Al2NP in P3m1, +1% biaxial strain in the (0001) plane
functional: PET-OMAD-S (machine-learned potential)
mean atomic volume: 15.1 Å3/atom

Na2HgSnSe2S2 in C2, monoclinic
functional: PBEsol
mean atomic volume: 28.3 Å3/atom

Sc2InAuO6 in P-1
functional: HSE06
computed band gap Eg: 3.33 eV

CuGaI4 in I-4, tetragonal, at 0.5 gigapascals
functional: r2SCAN
remark: without LO-TO splitting
highest phonon wavenumber at q = 0 (without LO–TO splitting): 213 1/cm

Ti2VMoC4 in R3m
functional: PBEsol
N(E) within ~0.2 eV of EF: 0.449 states/eV per atom
Voigt–Reuss–Hill shear modulus: 202.3 GPa
E_Hill: 497.1 GPa
C11: 570.4 GPa
C12: 152.5 GPa
C13: 192.2 GPa

AgSiP in R3m, rhombohedral
functional: SOGGA
mean atomic volume: 19.8 Å3/atom

Cd3SSeTe in P3m1
functional: HSE06
computed smallest valence-to-conduction band gap at the same k-point: 0.901 eV

PtNi5 in P-6m2, hexagonal, keeping the CoNi5 lattice
functional: OFR2
N(E) within ~0.2 eV of EF: 1.792 states/eV per atom
DOS spin polarization near EF: -81.07 %
maximum site-projected spin moment: 0.681 μB

LaIr3Ge2 in P6/mmm, hexagonal
functional: r2SCAN
D_calc: 13.47 g cm⁻³
mean nearest-neighbour (NN) spacing: 2.639 Å
unit-cell edge length a: 5.666 Å
lattice parameter c: 3.815 Å
mean Ge-site bond distance (CN = 6): 2.513 Å

CdPbBr6 in R-3, rhombohedral
functional: r2SCAN+rVV10
conduction-band effective mass: 0.25 m_0

V2Se in P4/nmm, tetragonal, keeping the V2Te lattice
functional: r2SCAN+D3(BJ)
N(E) within ~0.2 eV of EF: 0.836 states/eV per atom

FeSi in Pm-3m, -2% biaxial strain in the (111) plane
functional: PBEsol
remark: without LO-TO splitting
highest phonon wavenumber at q = 0 (without LO–TO splitting): 374 1/cm
experiment: unstrained FeSi (cubic B20, P213): highest zone-centre phonon 436 cm⁻¹ (Raman scattering)

SrOs2O6 in P-31m, trigonal
functional: LDA
mean atomic volume: 13.3 Å3/atom

Nb2PtNi in P4/mmm, tetragonal
functional: HSEsol+SOC
N(E) within ~0.2 eV of EF: 0.494 states/eV per atom

Ru2W3CN4 in P3m1, trigonal
functional: HSE06
computed band gap Eg: 0.00 eV

AgCuTl2S4 in I-42m, tetragonal
functional: PBEsol
softest optical mode frequency at q = 0 (negative if unstable): 42.82 1/cm